DFT results

compound  space group  case  functional  remark  result  experiment
InAuSb₂  No. 160  -  GGA-PBE  -  density of states within about 0.2 eV of the Fermi level 0.662 states/eV per atom; mean Fermi velocity 5.712 10⁵ m/s  -
B2 KCl  No. 221  (110)-oriented surface, t_film = 8.1 Å  PBE+D4  -  surface energy 0.3 J/m2  KCl (Fm-3m): mean surface energy = 0.11 J/m² (298 K)
L10-ordered MnGa  -  (110)-oriented surface, t_film = 3.8 Å  GGA-PBEsol  -  density of states within about 0.2 eV of the Fermi level 1.169 states/eV per atom; spin polarisation near the Fermi level -64.60 %; largest spin moment on one atom 3.181 μB  -
rutile IrO₂  -  Br_O, on 1 of 16 sublattice sites  SevenNet-l3i5 (machine-learned potential)  -  substitution energy 3.7 eV  -
Cs3Bi2Br9  P-3m1  -  DFT-LDA  -  computed band gap 2.3 eV  optical gap = 2.84 eV (at the exciton peak, at room temperature, by spectroscopic ellipsometry, on a single crystal)
YCo4Si  P-6m2  Bi substituting for Si, 16.7% Bi  GGA-PBE  -  density of states within about 0.4 eV of the Fermi level 1.188 states/eV per atom; spin polarisation near the Fermi level -53.72 %; net spin moment of the cell 22.98 μB; largest spin moment on one atom 1.454 μB  -
antifluorite Mg₂Si  -  (110)-oriented surface, t_film = 6.7 Å  GGA-PBEsol  doubtful  work function 4.1 eV  -
Al₂PAs  No. 160  V_Al× (next to 3 As and 1 P), pure-element reservoirs, 52-atom supercell  PET-OMat-S (machine-learned potential)  -  formation energy 4.1 eV  -
MgNi₂O₄  No. 88  -  rSCAN  -  volume 10 Å³/atom  -
ZrTiSi₂  No. 11  -  PET-MAD-S 1.6 (machine-learned potential)  -  bulk modulus 134 GPa  -
SrSbSe₃  -  ultrathin sheet  HSE  -  electron affinity 4.3 eV  -
Bi₃SbS₂Te₄  No. 8  ultrathin sheet, 1 layer thick  PBEsol+D3(BJ)  -  computed band gap 0.9 eV  -
Sc₃Al₂N₅  No. 12  (100)-oriented surface, t_film = 3.5 Å  r²SCAN  -  ionization energy 5.0 eV  -
3C-SiC  -  (110)-oriented surface, hydrogen-terminated film, 9.2 Å thick  optB88-vdW  -  electron affinity 3.1 eV  -
ScGaN₂  No. 166  (10-10)-oriented surface, t_film = 3.6 Å  GGA-PBEsol  -  electron affinity 3.5 eV  -
ReSb₄  No. 2  -  GGA-PBEsol  -  volume 26 Å³/atom  -
CoPtSi₂  No. 26  Cu_Co, on 1 of 8 sublattice sites  GGA-PBE  -  density of states within about 0.4 eV of the Fermi level 0.270 states/eV per atom  -
EuY₂Se₄  No. 122  -  r²SCAN  -  largest spin moment on one atom 6.814 μB  -
tetragonal BiOBr  No. 129  ultrathin sheet, 3 monolayers  r2SCAN+D3(BJ)  -  mean distance to the nearest neighbour 2.607 Å; height between the outermost atoms 22.18 Å; mean spacing of the layers 8.255 Å  -
chalcopyrite AgGaS₂  No. 122  Agᵢ×, pure-element reservoirs, 32-atom supercell  PBEsol+D3(BJ)  doubtful: it includes the strain energy of another functional's geometry  formation energy 2.0 eV  -
K₃Au₃Sb₂  No. 166  -  GGA-PBE  -  volume 32 Å³/atom  volume = 29.83 Å³/atom (diffraction)
LiMg2Ga  Fm-3m  In substituting for Li, 1 in 8  DFT-LDA  -  lattice constant a 6.577 Å; mean distance from the doped site to its 8 nearest neighbours 2.885 Å; change in volume per atom 2.205 %  -
MgCdSe₂  No. 160  (11-20)-oriented surface, t_film = 8.5 Å  WC  -  ionization energy 6.0 eV  -
TiIn  No. 123  (110)-oriented surface, t_film = 6.3 Å  GGA-PBEsol  -  mean distance to the nearest neighbour 2.903 Å; distance between the film's outermost nuclei 4.481 Å; shortest distance between two atoms 2.865 Å  -
Ga₄AlN₃P₂  No. 160  (11-20)-oriented surface, t_film = 6.8 Å  MACE-MPA-0 (machine-learned potential)  -  surface energy 0.6 J/m2  -
15R-ZnS  No. 160  (11-20)-oriented surface, t_film = 5.8 Å  GGA-PBE  -  mean distance to the nearest neighbour 2.294 Å; distance between the film's outermost nuclei 4.113 Å; shortest distance between two atoms 2.262 Å  -
Pt₂PdNiSi₄  No. 6  Au_Pt (next to 2 Pd, 2 Pt and 6 Si), doped with 25% gold  GGA-PBEsol  -  density of states within about 0.4 eV of the Fermi level 0.301 states/eV per atom  -
β-GaSe  P63/mmc  neutral Ga-on-Se antisite, 32-atom cell, Se-rich  PBEsol+D3(BJ)  doubtful: it includes the strain energy of another functional's geometry  formation energy 3.8 eV  -
Mg₃Zn₅O₈  No. 38  V_Mg× (site 2 of 2), pure-element reservoirs, 32-atom supercell  DFT-LDA  -  formation energy 8.7 eV  -
BiP6  P-1  -  GGA-PBEsol  -  computed band gap 0.0 eV  -
Cd₂AsPSe₆  No. 146  -  r2SCAN+D3(BJ)  -  density 5.285 g/cm³; mean distance to the nearest neighbour 2.363 Å; lattice constant a 6.563 Å; lattice constant c 20.33 Å; mean distance from P to its 4 nearest neighbours 2.234 Å; mean distance from As to its 4 nearest neighbours 2.323 Å  -
CaF2-type NiSi₂  -  (110)-oriented surface, t_film = 7.7 Å  DFT-LDA  -  work function 4.8 eV  NiSi2 (Fm-3m): work function = 5.03 eV